Ag2NiGeSe4 (space group Pmn2_1)
functional: SevenNet-0 (machine-learned potential)
remark: without LO-TO splitting
highest phonon wavenumber at q = 0 (without LO–TO splitting): 228 cm^-1

Gd6GeTe3Se2 (space group C2/m)
functional: DFT (PBEsol)
remark: not the ground state
average volume per atom: 26.7 Å³/atom

cubic GeS (space group Fm-3m)
functional: SCAN
formation enthalpy: -0.21 eV per atom
expt.: GeS (orthorhombic, Pnma): formation enthalpy -69 kJ/mol

In4GaP5 (space group I-4)
functional: DFT (LDA)
effective mass of electrons: 0.05 m_0

CoNiCu3 (space group Imm2), +1.8% shear strain between [001] and [010]
functional: PBEsol+DMFT
theoretical Eg: 0.00 eV

MnPtCu2 (space group P4/mmm), at 5 GPa
functional: DFT (LDA)
net magnetization: 1.10 μ_B/atom

SrAu2ZnSn (space group F222), I-4m2 order
functional: DFT (r2SCAN)
average volume per atom: 23.2 Å³/atom

Ag8Pb (space group I4/mmm)
functional: GFN1-xTB (tight binding)
average volume per atom: 19.3 Å³/atom

C8H6I2N2 (space group Pca2_1)
functional: r2SCAN+rVV10
effective mass of electrons: 1.47 m_0

CoPd2 (space group I4/mmm)
functional: r2SCAN+SOC
net magnetization: 0.90 μ_B/atom

Sc5SeS4 (space group R-3m)
functional: r2SCAN+D3(BJ)-ATM
near-Fermi-level density of states (DOS, window half-width ≈ 0.2 eV): 0.551 states/eV per atom

FePbTeO6 (space group P-31c)
functional: DFT (r2SCAN)
formation enthalpy: -1.33 eV per atom

NaBiW2S8 (space group C2/m)
functional: DFT (r2SCAN)
formation enthalpy: -0.53 eV per atom

KPrS2 (space group R-3m)
functional: MACE-MPA-0 (machine-learned potential)
average volume per atom: 28.8 Å³/atom
expt.: volume 27.77 Å³/atom (302 K, diffraction)

IrNi12Ga3 (space group P4/mmm)
functional: BEEF-vdW
net magnetization: 0.23 μ_B/atom

C4H8N10O8 (space group P-1), +0.8% biaxial strain in the (010) plane
functional: HSE06+D3(BJ)
remark: doubtful
mh* (harmonic average over directions): 7.538 m_0

Ti2TaMoC3 (space group P-1), -0.5% biaxial strain in the (010) plane
functional: DFT (r2SCAN)
cell length a: 5.302 Å
unit-cell edge length b: 6.155 Å
unit-cell parameter c: 6.124 Å
ρ: 8.302 g/cm³
average nearest-neighbour interatomic distance: 2.103 Å
min. C–1NN distance: 2.084 Å

PuOs2 (space group P6_3/mmc)
functional: MACE-MPA-0 (machine-learned potential)
formation enthalpy: -0.19 eV per atom

Mn2SeTe (space group Pmmn)
functional: hybrid DFT (HSE06)
remark: not the ground state; doubtful: it includes the strain energy of another functional's geometry
formation enthalpy: -0.80 eV per atom

NaScAs2O7 (space group C2), +2% biaxial strain in the (001) plane
functional: hybrid DFT (HSE06)
distance from As to its farthest first-shell neighbor: 1.764 Å
out-of-plane strain ε⊥ for the (001) orientation: -1.928 %

CmCl3 (space group P6_3/m), +2.4% shear strain between [11-20] and [1-100]
functional: PBEsol+U
net magnetization: 1.75 μ_B/atom

Zn5Cu (space group P4/mmm), on the lattice of Ag5Cu
functional: TM
remark: doubtful: the cell isn't fully relaxed
theoretical Eg: 0.00 eV

SrCuSeF (space group P4/nmm), +1.5% biaxial strain in the (001) plane
functional: RS-DDH
theoretical Eg: 2.54 eV
expt.: SrCuSeF (P4/nmm): optical gap 2.8 eV (at an unstated temperature, by optical transmission, on a film)

Cd3Hg5O8 (space group P1), at 8 GPa
functional: evGW0@PBEsol
theoretical minimum direct band gap: 1.385 eV

C4H8N2Te4 (space group C2/m)
functional: rVV10
remark: without LO-TO splitting
highest phonon wavenumber at q = 0 (without LO–TO splitting): 3110 cm^-1

Al5N3As2 (space group R3m)
functional: DFT (PBEsol)
formation enthalpy: -0.73 eV per atom

Hf2ZrTiSe8 (space group C2/m)
functional: rev-vdW-DF2
cell length a: 12.80 Å
unit-cell edge length b: 7.389 Å
unit-cell parameter c: 7.621 Å
ρ: 6.273 g/cm³
average nearest-neighbour interatomic distance: 2.626 Å
β (conventional cell): 124.0 °

Cs2CdGeO4 (space group I-4)
functional: DFT (PBEsol)
compression modulus: 54 GPa

Te2O3F2 (space group P-1), +2.4% uniaxial strain along [100]
functional: r2SCAN+D3(BJ)
average volume per atom: 14.3 Å³/atom

BaCa3Sn2Sb4 (space group C2)
functional: hybrid DFT (HSE06)
near-Fermi-level density of states (DOS, window half-width ≈ 0.2 eV): 0.265 states/eV per atom

TaW4Cr4 (space group I4/mmm), +2% biaxial strain in the (001) plane, other dimensions held
functional: DFT (PBEsol)
theoretical Eg: 0.00 eV

SrSn2Se3 (space group Immm), -1.2% uniaxial strain along [010]
functional: DFT (r2SCAN)
strain-induced change in total energy: 1.719 meV/atom
σ (uniaxial, tension positive): -1.571 GPa